Simulation summary

PET-OMAD-S (machine-learned potential) run on Ag7Ge in Fm-3m, #225 finished: lowest zone-centre optic mode frequency (negative when imaginary) = 41.17 cm^-1
DFT-PBEsol run on Pb3NiEu in I4mm, #107 finished: density = 10.72 g/cm^3, average nearest-neighbor distance = 2.728 Å, unit-cell edge length a = 4.872 Å, cell parameter along the c axis = 10.86 Å, average Pb-site bond length (first coordination sphere) = 2.562 Å
DFT-r2SCAN run on SnPt4U in F-43m, #216 finished: near-Fermi-level density of states (DOS, window half-width ≈ 0.2 eV) = 1.121 states/eV per atom, spin polarization around the Fermi energy = 81.56 %, largest on-site spin moment = 2.236 μ_B
DFT-r2SCAN run on ordered Rb0.5Li1.5S in C2/m, #12, ε_biax = +0.75% in the (100) plane finished: computed band gap E_g = 3.7 eV
DFT-r2SCAN run on V15Fe in Cmmm, at 8 GPa finished: near-Fermi-level density of states (DOS, window half-width ≈ 0.4 eV) = 1.333 states/eV per atom
SCAN+rVV10 run on SiO2 in I41/amd, #141, relaxed from anatase finished: ΔE relative to I41/amd = 114.7 meV atom⁻¹
DFT-HSE06 run on BaCa2GaO4F in I4/mcm, -1% biaxial strain in the (001) plane finished: computed direct band gap = 6.121 eV, strain energy E_s = 2.117 meV atom⁻¹, mean biaxial stress (tension positive) = -2.216 GPa
DFT (LDA) run on Al3Ru2 in I4/mmm, #139, ε_biax = -1% in the (001) plane finished: near-Fermi-level density of states (DOS, window half-width ≈ 0.2 eV) = 0.283 states/eV per atom
DFT-HSE06 run on Au2AlAsSe4 in I-4 (remark: doubtful) finished: electron effective mass = 0.56 mₑ
AM05 run on Sc4PSe3 in I4/mmm finished: near-Fermi-level density of states (DOS, window half-width ≈ 0.2 eV) = 0.419 states/eV per atom
DFT-PBEsol run on AuPt6Cr in P4/mmm, #123, opposite spins on successive (001) layers finished: volume = 15 Å^3/atom
DFT-HSE06 run on Ga4InPAs4 in R3m, #160, at p = 4 GPa finished: unit-cell edge length a = 3.972 Å, cell parameter along the c axis = 48.91 Å, density = 5.399 g/cm^3, average nearest-neighbor distance = 2.408 Å, shortest Ga–neighbor distance in the first coordination shell = 2.335 Å, longest Ga–neighbour distance in the first coordination sphere = 2.429 Å
PET-OMat-S (machine-learned potential) run on SnSi6C3Ge4 in Cm, -1.5% uniaxial strain along [100] finished: volume = 17 Å^3/atom
PET-OMat-S (machine-learned potential) run on MnVSrP2 in I-4m2, #119 finished: formation energy from the elements = -0.8 eV per atom
SOGGA run on MoMnSe3Te in Pm, #6 (remark: doubtful: it includes the strain energy of another functional's geometry) finished: formation energy from the elements = -0.4 eV per atom
DFT-r2SCAN run on NaInO2 in I-42d finished: volume = 15 Å^3/atom
PET-OMat-S (machine-learned potential) run on HgMn2C in R-3m, #166 finished: volume = 13 Å^3/atom
DFT-HSE06 run on scheelite-type VScO4 in I41/a, #88, ε_biax = +1% in the (001) plane finished: volume = 11 Å^3/atom [expt.: unstrained VScO4 (I41/amd): volume = 11.79 Å³/atom (296 K, diffraction)]
v2-sregTM run on Sc4In3Se in Cmmm finished: near-Fermi-level density of states (DOS, window half-width ≈ 0.2 eV) = 0.663 states/eV per atom
DFT-PBEsol run on ordered Sn0.8Ge0.2Te in I4/mmm, #139 (remark: doubtful: the gap is so narrow that the bands may be crossed or inverted) finished: computed direct band gap = 0.079 eV
vdW-DF run on C2H6Cd in P21/c (remark: doubtful) finished: hole effective mass (harmonic mean over directions) = 1.964 mₑ
DFT-PBEsol run on SnMgSe2 in Pmc21 finished: electron effective mass = 0.54 mₑ
SCC-DFTB+LJ (tight binding) run on C30H18 in P21/c, at 6 GPa finished: electron effective mass = 3.06 mₑ
DFT-PBEsol run on LiLuBaTe3 in P21/m, #11 finished: computed direct band gap = 0.747 eV